First-principles data

compound, symmetry, system, method, cell volume per atom [A^3/atom], lab value
ZrTiSi2, Pmn21, -0.8% biaxial strain in the (001) plane, DFT (PBE), 16.2, -
cubic Li2PtGa, "F-43m, no. 216", -, DFT (PBE), 14.0, volume = 13.97 Å³/atom (diffraction)
NaCuO, I4/mmm, -1.5% biaxial strain in the (100) plane, DFT (PBE), 15.4, unstrained NaCuO (I4/mmm): volume = 15.27 Å³/atom (diffraction)
tetragonal ordered HgSe0.4Te0.6, "I-4m2, no. 119", -, DFT (PBEsol), 32.3, -
tetragonal YBi2O4Cl, "P4/mmm, no. 123", +0.75% uniaxial strain along [001], revTPSS, 16.7, unstrained YBi2O4Cl (P4/mmm): volume = 16.46 Å³/atom (diffraction)
trigonal Zn3HgSTe3, "P3m1, no. 156", -, PET-OMat-S (machine-learned potential), 28.9, -
rhombohedral AgIn, "R-3m, no. 166", -, DFT (PBEsol), 20.1, -
tetragonal ScGeSe2I, "I-4m2, no. 119", -1.6% biaxial strain in the (001) plane, SevenNet-l3i5 (machine-learned potential), 30.7, -
wurtzite cadmium sulphide, "P6_3mc, no. 186", +3% uniaxial strain along [11-20], DFT (PBEsol), 24.8, unstrained CdS (P63mc): volume = 25.12 Å³/atom (diffraction)
trigonal BaHg2CTe, "P3m1, no. 156", -, DFT (LDA), 25.0, -
monoclinic ZrS3 (zirconium trisulfide), "P2_1/m, no. 11", +2% biaxial strain in the (001) plane, DFT (LDA), 20.1, -
trigonal CaMg2Bi2, "P-3m1, no. 164", -, PET-OMat-S (machine-learned potential), 30.9, "volume = 29.57 Å³/atom (173 K, diffraction)"
trigonal SiSSe, "P3m1, no. 156", -, DFT (LDA), 19.1, -
hexagonal PdSe2 (palladium diselenide), "P6_3/mmc, no. 194", -, rev-vdW-DF2, 20.6, PdSe2 (Pbca): volume = 21.20 Å³/atom (diffraction)
cubic TiO2 (titanium dioxide), "Fd-3m, no. 227", at 4.5 GPa, Buckingham (force field), 24.3, "TiO2 (P42/mnm) at ambient pressure: volume = 10.39 Å³/atom (300 K, diffraction)"
Mo, Im-3m, -, DFT (PBE), 15.8, volume = 15.59 Å³/atom (diffraction)
orthorhombic MoPAs, "Cmc2_1, no. 36", -, DFT (PBE), 16.0, -
rhombohedral Sc2InGaO6, "R3, no. 146", +1% biaxial strain in the (11-20) plane, DFT (PBEsol), 11.4, -
trigonal GeBi4Te7, "P-3m1, no. 164", -, rev-vdW-DF2, 33.3, -
tetragonal Sr4As2O, "I4/mmm, no. 139", -, revPBE, 28.8, -
trigonal WMo2ReS8, "P3m1, no. 156", -, PBE+D3(BJ), 17.2, -
monoclinic Sn2Bi2Te5, "Cm, no. 8", -, DFT (PBEsol), 33.6, -
Cu, Fm-3m, -, DFT (PBEsol), 11.5, volume = 11.60 Å³/atom (diffraction)
orthorhombic NbWTi2O8, "Immm, no. 71", +3% uniaxial strain along [100], DFT (PBEsol), 11.0, -